| compound | space group | case | method | remark | result | measured |
|---|---|---|---|---|---|---|
| SrAu2Al2 | P4/nmm | - | HSE12s | - | volume 21.4 Å3/atom | - |
| HfGeO4 | I-4m2 | - | RPA@r2SCAN | - | ΔH_f -2.68 eV/atom | - |
| MgZn3Hg2S6 | P1 | - | PBEsol0 | - | theoretical energy gap 3.01 eV | - |
| In7Te | Fm-3m | -1.6% uniaxial strain along [111] | HSE12s+SOC | doubtful | density of states within about 0.2 eV of the Fermi energy 0.406 states/eV per atom | - |
| AgC2N3 | Cmcm | - | r2SCAN+D3(BJ) | - | volume 13.6 Å3/atom | AgC2N3 (Pnma): volume 14.53 Å³/atom (diffraction) |
| Mn2AgAl3 | P4/mmm | -4.5% uniaxial strain along [001] | PBEsol+DMFT | - | largest long-lived d-shell local moment in the paramagnetic state 1.939 Bohr magnetons; largest unscreened (instantaneous) d-shell local moment 2.555 Bohr magnetons | - |
| Fe2Co3Pd4 | C2/m | - | SevenNet-0 (machine-learned potential) | doubtful: it relaxed to a cell whose proportions differ from the given one's by over 8% | compression modulus 153 GPa | - |
| In5BiTe9 | Cm | - | MS-PBEl | doubtful: it includes the strain energy of another functional's geometry | ΔH_f -0.24 eV/atom | - |
| Y2Ni2In | Immm | - | PBEsol+DMFT | - | largest long-lived d-shell local moment in the paramagnetic state 0.065 Bohr magnetons; largest unscreened (instantaneous) d-shell local moment 1.006 Bohr magnetons; ratio of the quasiparticle effective mass to the band mass 1.208 | - |
| galena (PbS) | Fm-3m | +1% biaxial strain in the (110) plane | GGA-PBEsol | - | theoretical direct band gap 0.231 eV | unstrained PbS (rocksalt, Fm-3m): smallest direct gap 0.41 eV (300 K, direct) |
| Ba2Sr2Se3Te | I4/mmm | - | B1WC | - | theoretical energy gap 2.70 eV | - |
| BaCd2P2 | P-3m1 | -3% biaxial strain in the (11-20) plane | HSE06@PBE | - | theoretical energy gap 1.31 eV | unstrained BaCd2P2 (P-3m1): band gap 1.46 eV (powder, photoluminescence) |
| HfMoZr4N6 | Pm | +1.2% uniaxial strain along [001] | PBEsol+DMFT | - | theoretical energy gap 0.00 eV | - |
| WMg6 | Fm-3m | - | r²SCAN | - | ν_VRH 0.283; longitudinal wave velocity of the polycrystalline aggregate 5.145 km/s; transverse sound velocity v_t of the polycrystalline aggregate 2.831 km/s; Debye temperature from elastic constants 336.1 K | - |
| ordered Mo0.5W2.5Ta | Pm | - | r²SCAN | - | mean bond length between the Mo site and its 8 nearest neighbours 2.765 Å | - |
| NbCuAl | Imma | - | GGA-PBEsol | - | ΔH_f -0.32 eV/atom | - |